Compound; Space group; System; Theory; Remark; Result; experimental value
Y2Si2O7; P21/m; Sc substituting for Y, 1 in 8; DFT-r2SCAN; doubtful: the cell isn't fully relaxed; "theoretical widest gap in the density of states around EF 5.235 eV; theoretical energy gap between occupied and unoccupied states 5.235 eV"; -
Ga7P6As; Cm; -; DFT-HSE06; -; "theoretical widest gap in the density of states around EF 2.186 eV; theoretical energy gap between occupied and unoccupied states 2.186 eV"; -
orthorhombic perovskite LaYO3; -; -; DFT-r2SCAN; -; "theoretical widest gap in the density of states around EF 4.980 eV; theoretical energy gap between occupied and unoccupied states 4.980 eV"; -
Sn2Ge2Se3Te; Pm; -; DFT-HSE06; -; "theoretical widest gap in the density of states around EF 1.034 eV; theoretical energy gap between occupied and unoccupied states 1.034 eV"; -
NiAl2O4; Imma; neutral Al vacancy (4-fold site), 28-atom cell; DFT-HSE06; -; "theoretical widest gap in the density of states around EF 1.471 eV; theoretical energy gap between occupied and unoccupied states 0.000 eV; net spin magnetization integrated over the cell 5 μ_B; largest single-site spin moment (m_max) 1.352 μ_B"; undoped NiAl2O4 (spinel, Fd-3m): optical gap 3.34 eV (ceramic, 298 K, UV-Vis absorption)
Na4TiO4; P-1; -; WC; -; "theoretical widest gap in the density of states around EF 3.450 eV; theoretical energy gap between occupied and unoccupied states 3.450 eV"; -
ilmenite-type ZnSnO3; R-3; Ca substituting for Zn, 1 in 8; DFT-HSE06; -; "theoretical widest gap in the density of states around EF 3.542 eV; theoretical energy gap between occupied and unoccupied states 3.542 eV"; undoped ZnSnO3 (R-3): optical gap 3.7 eV (at an unstated temperature, by optical absorption)
magnesium sulfide MgS; P4_2/mnm; tellurium-on-sulfur substitution, substitution level 1/16; DD-r2SCANH; -; "theoretical widest gap in the density of states around EF 4.927 eV; theoretical energy gap between occupied and unoccupied states 4.927 eV"; -
M'-type GdTaO4; -; tellurium-on-tantalum substitution, substitution level 1/4; DFT-PBEsol; -; "theoretical widest gap in the density of states around EF 1.598 eV; theoretical energy gap between occupied and unoccupied states 0.306 eV"; -
Cd2ZnS2Se; R3; -; DFT-HSE06; -; "theoretical widest gap in the density of states around EF 1.936 eV; theoretical energy gap between occupied and unoccupied states 1.936 eV"; -
ZrTiI4; -; neutral Zr vacancy in a sheet, 36-atom cell; HISS; doubtful: the cells may be in different spin or electronic states, so their differences needn't come from the stated change; theoretical widest gap in the density of states around EF 1.381 eV; -
AgC4N3; Ima2; -; DD-r2SCANH; -; "theoretical widest gap in the density of states around EF 6.346 eV; theoretical energy gap between occupied and unoccupied states 6.346 eV"; -
enargite Cu3AsS4; -; iridium-on-arsenic substitution, substitution level 1/4; DFT-HSE06; doubtful: the cell isn't fully relaxed; "theoretical widest gap in the density of states around EF 1.032 eV; theoretical energy gap between occupied and unoccupied states 1.032 eV"; undoped Cu3AsS4 (enargite, Pmn21): band gap 1.28 eV
Zn2SiO4-V; -; cobalt-on-silicon substitution, substitution level 1/4; HSEsol; doubtful; theoretical widest gap in the density of states around EF 1.615 eV; undoped Zn2SiO4 (willemite, R-3): band gap 5.4 eV
ordered MoSe1.5Te0.5; R3m; -; DFT-HSE06; -; "theoretical widest gap in the density of states around EF 1.015 eV; theoretical energy gap between occupied and unoccupied states 1.015 eV"; MoSe1.5Te0.5 (alloy, P63/mmc): optical gap 1.42 eV (1 layer, photoluminescence peak)
cotunnite HfO2; Pnma; cobalt-on-hafnium substitution, doped with 12.5% cobalt; DD-r2SCANH; doubtful: the cells may be in different spin or electronic states, so their differences needn't come from the stated change; "theoretical widest gap in the density of states around EF 1.333 eV; theoretical energy gap between occupied and unoccupied states 0.938 eV"; undoped HfO2 (monoclinic, P21/c): band gap 6.0 eV (approximate)